When a 2D sheet of ReSe4W is calculated with optB88-vdW, the work function φ is 4.43 eV.

When magnesium selenide (space group R3m, #160) is calculated with r2SCAN, the lattice parameter a is 8.433 Å and the cell parameter along the c axis is 30.75 Å.

When Al-site Zn (Zn_Al) in AgAlZr2 (space group P4/mmm, #123) (1 in 8) is calculated with HSE06, the DOS near E_F (about ±0.4 eV) is 0.639 states/eV per atom.

We ran HSE06 on a neutral S-site vacancy (V_S) (site 1 of 2) in a sheet of ordered PtS0.5Se1.5 (36-atom cell, from the pure elements) and found that its ΔE_f is 2.06 eV.

When a (001)-oriented film of In2PdSr2 (about 11 Å thick (on the ordered crystal's own axes), with Ga for the outermost In) is calculated with PBEsol, the work function φ is 2.85 eV.

Experiment gives bulk TiTe2 (P-3m1) a band gap of 0 eV (metallic, no gap). When a 2D sheet of titanium ditelluride (space group R-3m, #166) (1 layer) is calculated with HSE06+D3(BJ), the theoretical bandgap is 0.00 eV.

We ran HSE06 on a (110)-oriented AuMgPdZn surface (space group F-43m, #216) (6.6 Å film) and found that its theoretical bandgap is 0.00 eV.

We ran rVV10 on Bi substituting for S (site 2 of 3) in PdNb2S6 (space group C2/m) (1 in 18) and found that its ΔE_sub is 1.92 eV.